compound & space group & system & measured & method & remark & result \\
\hline
TaW$_3$S$_5$Se$_3$ & Cm, no. 8 & ε$_{biax}$ = -1% in the (100) plane & - & r2SCAN+D3(BJ) & - & lattice constant a 25.79 Å; b 3.227 Å; c lattice constant 5.589 Å; mass density 8.253 g/cc; mean nearest-neighbour (NN) spacing 2.435 Å; minimum first-shell distance around S 2.398 Å \\
ordered MgSe$_{0.5}$Te$_{0.5}$ & Cm, no. 8 & ordered variant in P3m1 & - & HSE06 & - & lattice constant a 4.392 Å; c lattice constant 7.132 Å; mass density 3.556 g/cc; mean nearest-neighbour (NN) spacing 2.631 Å \\
TaVO5 & P-1 & - & - & PBEsol & - & lattice constant a 4.764 Å; b 5.392 Å; c lattice constant 6.549 Å; mass density 6.706 g/cc; mean nearest-neighbour (NN) spacing 1.801 Å \\
V2CrRh5 & Amm2 & Amm2 order with 100% unlike pairs & - & r²SCAN & not the ground state & lattice constant a 4.296 Å; b 5.418 Å; c lattice constant 9.238 Å; mass density 10.32 g/cc; mean nearest-neighbour (NN) spacing 2.625 Å \\
Fe8Al2Si & C2/m & spins ferromagnetic & - & PBEsol & - & lattice constant a 11.61 Å; b 3.916 Å; c lattice constant 6.126 Å; mass density 7.318 g/cc; mean nearest-neighbour (NN) spacing 2.381 Å; interaxial angle β in the conventional cell 120.5 deg \\
MgCu2SiSSe3 & Cm & - & - & HSE06 & - & lattice constant a 7.940 Å; b 7.968 Å; c lattice constant 6.671 Å; mass density 4.361 g/cc; mean nearest-neighbour (NN) spacing 2.283 Å; interaxial angle β in the conventional cell 126.0 deg \\
MoGa2 & P6222 & +0.75% biaxial strain in the (0001) plane & - & r²SCAN & - & lattice constant a 5.343 Å; c lattice constant 13.17 Å; mass density 7.202 g/cc; mean nearest-neighbour (NN) spacing 2.666 Å; minimum first-shell distance around Ga 2.646 Å; longest Ga bond length in the first coordination shell 3.153 Å \\
SrCu2SiS4 & P-42c & at 3 GPa & SrCu2SiS4 (trigonal) at ambient pressure: density 3.825 g/cm³ (from X-ray cell) & HSE06 & - & lattice constant a 5.379 Å; c lattice constant 11.41 Å; mass density 3.732 g/cc; mean nearest-neighbour (NN) spacing 2.265 Å; minimum first-shell distance around Sr 2.763 Å; longest Sr bond length in the first coordination shell 2.763 Å \\
dilithium metasilicate & Cmc2$_1$, no. 36 & - & a = 9.36, b = 5.395, c = 4.675 Å (diffraction, on the paper's own axes), density 2.52 g/cm³ (298 K) & r²SCAN & - & lattice constant a 9.364 Å; b 5.356 Å; c lattice constant 4.642 Å; mass density 2.567 g/cc; mean nearest-neighbour (NN) spacing 1.718 Å \\
Co$_3$Ni & P6$_3$/mmc, no. 194 & - & - & PBEsol & - & lattice constant a 4.904 Å; c lattice constant 3.970 Å; mass density 9.456 g/cc; mean nearest-neighbour (NN) spacing 2.436 Å \\
lutetium orthotantalate & Cmc2$_1$, no. 36 & ε_[001] = +2%, uniaxial & unstrained LuTaO4 (phase not stated): density 9.75 g/cm³ & r²SCAN & - & lattice constant a 3.805 Å; b 15.23 Å; c lattice constant 5.467 Å; mass density 8.802 g/cc; mean nearest-neighbour (NN) spacing 1.998 Å; minimum first-shell distance around Ta 1.862 Å \\
AsSbSeTe2 & C2 & at 2 GPa & - & PBEsol & - & lattice constant a 10.10 Å; b 7.598 Å; c lattice constant 7.135 Å; mass density 6.695 g/cc; mean nearest-neighbour (NN) spacing 2.630 Å; minimum first-shell distance around Se 2.433 Å \\
Sb$_3$Te$_4$ & P6$_3$/m, no. 176 & - & - & r²SCAN & - & lattice constant a 11.22 Å; c lattice constant 4.550 Å; mass density 5.862 g/cc; mean nearest-neighbour (NN) spacing 2.912 Å \\
ZrSn$_2$S$_6$ & P$\bar{3}$1c, no. 163 & - & - & r2SCAN+D3(BJ) & - & lattice constant a 6.366 Å; c lattice constant 11.90 Å; mass density 4.145 g/cc; mean nearest-neighbour (NN) spacing 2.568 Å \\
FeCo$_7$ & Fm$\bar{3}$m, no. 225 & - & - & r²SCAN & - & lattice constant a 7.046 Å; mass density 8.892 g/cc; mean nearest-neighbour (NN) spacing 2.491 Å; shortest Co–X distance (X any atom) 2.491 Å \\
hexagonal uranium(V,VI) oxide & - & - & U3O8 (orthorhombic, Amm2): density 8.3 g/cm³ (293 K) & PBEsol & - & lattice constant a 6.760 Å; c lattice constant 4.124 Å; mass density 8.566 g/cc; mean nearest-neighbour (NN) spacing 2.105 Å \\
monoclinic tungsten diphosphide & - & - & a = 8.49, b = 3.162, c = 7.456 Å (alpha, monoclinic OsGe2-type, single crystal, single-crystal X-ray diffraction, on the paper's own axes), density 9.3 g/cm³ (α) & r²SCAN & - & lattice constant a 8.480 Å; b 3.192 Å; c lattice constant 7.475 Å; mass density 9.251 g/cc; mean nearest-neighbour (NN) spacing 2.384 Å; interaxial angle β in the conventional cell 119.3 deg \\
ordered Hf$_2$TiSi$_{0.5}$Ge$_{1.5}$ & Amm2, no. 38 & ε_[100] = -2.4%, uniaxial & - & r²SCAN & - & lattice constant a 3.648 Å; b 9.810 Å; c lattice constant 9.787 Å; mass density 10.01 g/cc; mean nearest-neighbour (NN) spacing 2.626 Å; minimum first-shell distance around Ge 2.529 Å \\
Sc$_3$S & Cmcm, no. 63 & ε_[010] = -3%, uniaxial & - & r²SCAN & - & lattice constant a 3.542 Å; b 10.63 Å; c lattice constant 8.390 Å; mass density 3.511 g/cc; mean nearest-neighbour (NN) spacing 2.675 Å; minimum first-shell distance around Sc 2.671 Å \\
BaNb2O6 & Pmma & - & BaNb2O6 (orthorhombic): density 5.44 g/cm³ (298 K) & r²SCAN & - & lattice constant a 10.50 Å; b 3.923 Å; c lattice constant 6.162 Å; mass density 5.483 g/cc; mean nearest-neighbour (NN) spacing 2.053 Å \\
C$_6$I$_2$N$_4$S$_2$ & P2$_1$/c, no. 14 & P = 6 GPa & - & HSE06+D3 & - & lattice constant a 3.653 Å; b 7.141 Å; c lattice constant 15.62 Å; mass density 3.708 g/cc; mean nearest-neighbour (NN) spacing 1.482 Å; first-shell ⟨d⟩ at the I site 2.035 Å \\
Pt3Cu4 & R3m & - & - & r²SCAN & - & lattice constant a 2.697 Å; c lattice constant 44.71 Å; mass density 14.84 g/cc; mean nearest-neighbour (NN) spacing 2.579 Å; minimum first-shell distance around Pt 2.630 Å; longest Pt bond length in the first coordination shell 2.899 Å \\
Ga7As3Sb4 & R3 & - & - & r²SCAN & - & lattice constant a 11.10 Å; c lattice constant 10.28 Å; mass density 5.450 g/cc; mean nearest-neighbour (NN) spacing 2.526 Å \\
Ni$_2$CuSn & Fm$\bar{3}$m, no. 225 & - & a = 5.934 Å (D0_3) & r²SCAN & - & lattice constant a 5.922 Å; mass density 9.583 g/cc; mean nearest-neighbour (NN) spacing 2.564 Å \\
LiNbO3-type lithium metatantalate & - & ε_[1$\bar{1}$00] = +1%, uniaxial & unstrained LiTaO3 (rhombohedral R3c): a = 5.154, c = 13.784 Å; unstrained LiTaO3 (trigonal, R3c): density 7.454 g/cm³ (298 K, X-ray density) & HSE06 & - & lattice constant a 5.177 Å; c lattice constant 13.75 Å; mass density 7.405 g/cc; mean nearest-neighbour (NN) spacing 1.939 Å; minimum first-shell distance around Ta 1.910 Å; longest Ta bond length in the first coordination shell 2.076 Å \\
Ta2N & P-31m & - & a = 5.255, c = 4.919 Å (trigonal); Ta2N (P63/mmc): density 15.6 g/cm³ (300 K, bulk material) & r²SCAN & - & lattice constant a 5.290 Å; c lattice constant 4.932 Å; mass density 15.66 g/cc; mean nearest-neighbour (NN) spacing 2.146 Å; minimum first-shell distance around Ta 2.142 Å; longest Ta bond length in the first coordination shell 2.161 Å \\
MgGa2Te4 & I422 & at 4 GPa & - & r²SCAN & - & lattice constant a 7.637 Å; c lattice constant 6.512 Å; mass density 5.895 g/cc; mean nearest-neighbour (NN) spacing 2.696 Å; minimum first-shell distance around Te 2.608 Å; longest Te bond length in the first coordination shell 2.608 Å \\
C$_{22}$H$_{24}$S$_2$ & P$\bar{1}$, no. 2 & P = 1.5 GPa & - & HSE06+D3 & - & lattice constant a 4.328 Å; b 7.626 Å; c lattice constant 12.40 Å; mass density 1.444 g/cc; mean nearest-neighbour (NN) spacing 1.164 Å; minimum first-shell distance around S 1.718 Å \\
RhCo$_3$Ag$_3$Cu & P$\bar{4}$m2, no. 115 & - & - & PBEsol & - & lattice constant a 3.830 Å; c lattice constant 7.265 Å; mass density 10.39 g/cc; mean nearest-neighbour (NN) spacing 2.590 Å \\
In4S3Se2Te & Cm & - & - & rev-vdW-DF2 & - & lattice constant a 6.914 Å; b 3.906 Å; c lattice constant 18.88 Å; mass density 5.478 g/cc; mean nearest-neighbour (NN) spacing 2.635 Å; interaxial angle β in the conventional cell 90.04 deg \\
Pt$_3$HgIn$_2$ & P4/mmm, no. 123 & ε$_{biax}$ = +3% in the (001) plane & - & r²SCAN & - & lattice constant a 3.154 Å; c lattice constant 10.77 Å; mass density 15.74 g/cc; mean nearest-neighbour (NN) spacing 2.828 Å; minimum first-shell distance around Pt 2.793 Å; longest Pt bond length in the first coordination shell 3.154 Å \\
AlGaO$_3$ & C2/c, no. 15 & ε$_{biax}$ = +1.6% in the (001) plane & - & r²SCAN & - & lattice constant a 9.498 Å; b 8.614 Å; c lattice constant 4.958 Å; mass density 4.802 g/cc; mean nearest-neighbour (NN) spacing 1.854 Å; minimum first-shell distance around Ga 1.824 Å \\